Computed values

- rhombohedral TiTaRe2 [R-3m, no. 166], (10-10)-oriented surface: DFT-r2SCAN work function φ 4.11 eV
- orthorhombic Zr4O5N2 [Fmm2, no. 42], (101)-oriented surface: DFT-r2SCAN (remark: may be polar) E_surf 1.60 J/m^2
- MnCoGe [Ima2], (110) surface: DFT-r2SCAN work function φ 4.24 eV
- trigonal Zn4GaAl [P-3m1, no. 164]: DFT-r2SCAN ΔHf 0.05 eV per atom
- orthorhombic Y15Bi4Mg5AsSe15 [Pmm2, no. 25], (100)-oriented surface: r2SCAN+rVV10 E_surf 0.63 J/m^2
- trigonal NaGa4N4H [P3m1, no. 156]: DFT-HSE06 net magnetization 0.00 μB per atom
- trigonal Co4Cr2O9 [P321, no. 150]: Boltzmann equation in the hybrid HSE06 fractional contribution of the wave-like channel to κph at room temperature (BTE, HSE06 force constants) 1.16 %, avg. phonon linewidth/frequency (300 K, BTE, HSE06) 0.35 %
- orthorhombic LiAl3GeSb2 [Imm2, no. 44]: a fit to the RPA's screening (on r2SCAN's bands) range-separation parameter μ 1.13 Å⁻¹
- monoclinic Na2Ni2Co3AlO12 [C2/m, no. 12], double counting: fixed, bands: r2scan, kelvin: 600: r2SCAN+DMFT at 600 K with a fixed double counting (remark: with mostly assumed scattering) κel (DMFT, PM phase, T = 600 K) 1.3 W m-1 K-1
- tetragonal Be2GeS4 [I-42m, no. 121]: DFT-r2SCAN shear modulus of elasticity 47 GPa, Young modulus 113 GPa
- monoclinic Ti7Pd9Sb9 [C2, no. 5]: DFT-r2SCAN net magnetization 0.00 μB per atom
- rhombohedral InGaTe2 [R3m, no. 160], (01-18)-oriented surface: DFT-r2SCAN (remark: may be polar) E_surf 0.32 J/m^2
- rhombohedral Mg2HfN2 [R-3m, no. 166], spin-orbit: if heavy: Ziman's formula (on r2SCAN's electron-phonon coupling, with PBEsol's spin-orbit correction) phonon-limited TCR at room temperature (r2SCAN, including any SOC correction) 0.445 % per K
- orthorhombic MgAlF5 [Immm, no. 71]: a fit to the RPA's screening (on r2SCAN's bands) range-separation parameter μ 1.50 Å⁻¹
- Nb2Cr2C3 [C2/m]: DFT-r2SCAN compression modulus 229 GPa
- tetragonal tricopper silicide (Cu3Si) [I4/mmm, no. 139]: DFT-PBEsol compression modulus 167 GPa
- orthorhombic GaAl3N4 [Pmn2_1, no. 31]: Boltzmann equation in the hybrid HSE06 fractional contribution of the wave-like channel to κph at room temperature (BTE, HSE06 force constants) 0.00 %, ratio of largest to smallest principal lattice thermal conductivity at room temperature from the phonon Boltzmann equation at the HSE06 level 1.14, lattice thermal conductivity along the least conductive direction at room temperature (BTE, HSE06) 110.36 W m-1 K-1, avg. phonon linewidth/frequency (300 K, BTE, HSE06) 0.30 %, mean phonon thermal conductivity at room temperature from Boltzmann transport with the HSE06 hybrid functional 119.48 W m-1 K-1, average lattice thermal conductivity at room temperature for a grain size of 20 nm (HSE06) 13.3 W m-1 K-1
- arsenolite (arsenic(III) oxide): r2SCAN+rVV10 mean atomic volume 16.3 Å^3/atom [lab value: volume = 16.98 Å³/atom (diffraction)]
- monoclinic nickel(II) metavanadate (NiV2O6) [C2/m, no. 12]: Meep, on r2SCAN with the gap of HSE06 wire-grid polarisation extinction ratio for 193 nm light 35.3 dB, WGP transmission T (λ = 193 nm) 26 %
- tetragonal Ag2CoSnS4 [I-4, no. 82], temperature: 300: r2SCAN+rVV10 r2SCAN+rVV10 four-phonon scattering fraction for heat-carrying modes at room temperature 33 %, Λ at κ_cum/κL = 0.5 (r2SCAN phonon BTE, 300 K) 12.6 nm
- hexagonal Sn2NbSe2 [P6_3/mmc, no. 194]: DFT-r2SCAN width of the spectral range with hyperbolic behavior 0.06 eV, CIELAB chroma 4, color coordinate L* 78, a* (CIE 1976 L*a*b*) 4, b* component in CIE L*a*b* color space 3, lowest principal plasma energy 2.21 eV
- ScHf2N3 [P-3m1]: phonons alone in r2SCAN, at 300 K electron MFP at room temperature from r²SCAN 7.0 nm
- tetragonal Ti2Ru4BeSi [I4_1/amd, no. 141], (110)-oriented surface: DFT-r2SCAN work function φ 4.57 eV
- orthorhombic RbPtIr2O6 [Cmmm, no. 65]: DFT-r2SCAN shear modulus of elasticity 83 GPa, Young modulus 218 GPa